Computed values

According to GGA-PBEsol, BeCd4SSe4 (space group R3m, #160) (remark: without LO-TO splitting) has a highest zone-center phonon of 522 cm-1.
At the PET-OMat-S (machine-learned potential) level, Au3SnSb2 (space group I4/mmm, #139) (remark: without LO-TO splitting) shows a highest zone-center phonon of 135 cm-1.
According to HSE06+D3(BJ), ordered Al2S2Te0.5Se0.5 (space group Cm, #8) (-1.5% (100) biaxial strain) (remark: without LO-TO splitting) has a highest zone-center phonon of 523 cm-1.
According to N12, ordered Ga0.5Al1.5PBi (space group R3m, #160) (remark: without LO-TO splitting) has a highest zone-center phonon of 430 cm-1.
According to GGA-PBEsol, LaCoRh (space group Imma) (on the lattice of LaIrRh) (remark: without LO-TO splitting) has a highest zone-center phonon of 198 cm-1.
At the HSE06 level, BaCuSn3 (space group I4mm, #107) (remark: without LO-TO splitting) shows a highest zone-center phonon of 166 cm-1.
At the GGA-PBEsol level, ordered Ba0.5Sr0.5PdZn (space group P-3m1, #164) (remark: without LO-TO splitting) shows a highest zone-center phonon of 181 cm-1.
According to HSE06, PdNi2InSb (space group P3m1, #156) (pressure: 2.5 GPa) (remark: without LO-TO splitting) has a highest zone-center phonon of 281 cm-1.
According to r²SCAN, B2PAs (space group Pmc21) (-1.2% biaxial strain in the (001) plane) (remark: without LO-TO splitting) has a highest zone-center phonon of 794 cm-1.
According to HSE06, Ta5Mn (space group P4/mmm, #123) (remark: without LO-TO splitting) has a highest zone-center phonon of 268 cm-1.
According to GGA-PBEsol, θ-aluminium oxide (space group C2/m, #12) ((001) biaxial strain, ε_∥ = +2%, ε_⊥ = 0) (remark: without LO-TO splitting) has a highest zone-center phonon of 791 cm-1. In experiments on unstrained Al2O3 (corundum, R-3c), the highest zone-centre phonon is 751 cm⁻¹ (ceramic, Raman backscattering).
According to HSE06+D3(BJ), ZrTiSe4 (space group P2/m) (+1.5% biaxial strain in the (100) plane) (remark: without LO-TO splitting) has a highest zone-center phonon of 299 cm-1.
According to r²SCAN, Rb2CuBi (space group Cmcm, #63) (remark: without LO-TO splitting) has a highest zone-center phonon of 217 cm-1.
According to MACE-MPA-0 (machine-learned potential), HfZrGeN (space group P-6m2, #187) (remark: without LO-TO splitting) has a highest zone-center phonon of 405 cm-1.
At the PET-OMAD-S (machine-learned potential) level, Zr2PtPdSi2 (space group Pmn21, #31) (remark: without LO-TO splitting) shows a highest zone-center phonon of 365 cm-1.
At the r2SCAN+rVV10 level, α-lead monoxide (space group P4/nmm, #129) (+3% (110) biaxial strain) (remark: without LO-TO splitting) shows a highest zone-center phonon of 423 cm-1.
At the HISS level, Pb2SeTe (space group P4/nmm) (remark: without LO-TO splitting) shows a highest zone-center phonon of 127 cm-1.
According to HSE12, TiNbRu2 (space group P4/mmm) (remark: without LO-TO splitting) has a highest zone-center phonon of 274 cm-1.
At the r²SCAN level, YSH (space group P63/mmc) (on the lattice of CeSH) (remark: without LO-TO splitting) shows a highest zone-center phonon of 954 cm-1.
At the LDA level, hexagonal molybdenum monophosphide (-1.5% (11-20) biaxial strain) (remark: without LO-TO splitting) shows a highest zone-center phonon of 436 cm-1. As measured, unstrained MoP (P-6m2) has a highest zone-centre phonon of 409 cm⁻¹ (single crystal, Raman at room temperature).
At the GGA-PBEsol level, B2Al4AsSb5 (space group P3m1, #156) (applied [0001]–[1-100] shear of +6.75%) (remark: without LO-TO splitting) shows a highest zone-center phonon of 536 cm-1.
According to r²SCAN, ScInN2 (space group Pmmm) (remark: without LO-TO splitting) has a highest zone-center phonon of 621 cm-1.
According to GGA-PBEsol, TaPtAl (space group F-43m, #216) (remark: without LO-TO splitting) has a highest zone-center phonon of 292 cm-1.
At the MACE-MPA-0 (machine-learned potential) level, ordered BaZr0.5Ti0.5S3 (space group Fm-3m, #225) (remark: without LO-TO splitting) shows a highest zone-center phonon of 416 cm-1.
According to GGA-PBEsol, NaTbO2 (space group I41/amd) (remark: without LO-TO splitting) has a highest zone-center phonon of 391 cm-1.
At the GGA-PBEsol level, Cs2SnClBr5 (space group I4mm, #107) (same cell size and shape as Cs2GeClBr5) (remark: without LO-TO splitting) shows a highest zone-center phonon of 270 cm-1.
At the GGA-PBEsol level, lead sulphide (space group P21/m, #11) (pressure: 6 GPa) (remark: without LO-TO splitting) shows a highest zone-center phonon of 273 cm-1. In the lab, PbS (Fm-3m) at ambient pressure shows a highest zone-centre phonon of 65.04 cm⁻¹ (300 K, zone-centre TO phonon).
According to PET-OMAD-S (machine-learned potential), Rb3AsSe4 (space group I-43m, #217) (remark: without LO-TO splitting) has a highest zone-center phonon of 268 cm-1.
According to r²SCAN, hcp indium metal (remark: without LO-TO splitting) has a highest zone-center phonon of 119 cm-1.
According to r²SCAN, ordered Mg0.5Hg0.5S0.25Se0.75 (space group P3m1, #156) (remark: without LO-TO splitting) has a highest zone-center phonon of 347 cm-1.
At the GGA-PBEsol level, β-aluminium titanate (remark: without LO-TO splitting) shows a highest zone-center phonon of 871 cm-1.
At the r²SCAN level, KAg2SbSe4 (space group I-42m, #121) (+1% (100) biaxial strain) (remark: without LO-TO splitting) shows a highest zone-center phonon of 248 cm-1.